DFT results

MgZn2Te3 (magnesium zinc telluride) in Imm2 by r²SCAN+rVV10 → highest principal lattice thermal conductivity (LTC) at room temperature from an r2SCAN phonon BTE calculation 14.38 W/m-K
luzonite-type Ga0.75Al0.25As by r2SCAN → highest principal lattice thermal conductivity (LTC) at room temperature from an r2SCAN phonon BTE calculation 35.59 W/m-K
β-silicon nitride, temperature: 300 by r2SCAN → highest principal lattice thermal conductivity (LTC) at room temperature from an r2SCAN phonon BTE calculation 316.72 W/m-K, κ_L (avg., isotopically pure, 300 K, r2SCAN-BTE) 204.42 W/m-K, relative weight of four-phonon processes in the scattering of heat-conducting phonons at room temperature (r2SCAN Boltzmann transport) 1.9 %, r2SCAN BTE mean free path Λ_50 at 50% thermal conductivity accumulation at room temperature 234.1 nm, lattice contribution to the thermal conductivity along a at room temperature (Boltzmann transport, r2SCAN functional) 133.00 W/m-K, κ_ph(300 K) parallel to b from the Peierls–Boltzmann equation at the r²SCAN level 133.00 W/m-K; vs experiment: thermal conductivity = 69 W/(m K) (in the basal plane, 300 K)
chalcopyrite CuGaS2 in I-42d by r2SCAN → highest principal lattice thermal conductivity (LTC) at room temperature from an r2SCAN phonon BTE calculation 12.01 W/m-K
CdBeS2 in Pna21 by r2SCAN → highest principal lattice thermal conductivity (LTC) at room temperature from an r2SCAN phonon BTE calculation 8.35 W/m-K
Al1 As1 Se1 Zn1 in R3m by r²SCAN+rVV10 → highest principal lattice thermal conductivity (LTC) at room temperature from an r2SCAN phonon BTE calculation 20.52 W/m-K
CaGa10O16 (calcium gallium oxide) in R3m by r2SCAN → highest principal lattice thermal conductivity (LTC) at room temperature from an r2SCAN phonon BTE calculation 5.32 W/m-K
Cd1 In1 P1 Se1 in R3m by r²SCAN+rVV10 → highest principal lattice thermal conductivity (LTC) at room temperature from an r2SCAN phonon BTE calculation 10.16 W/m-K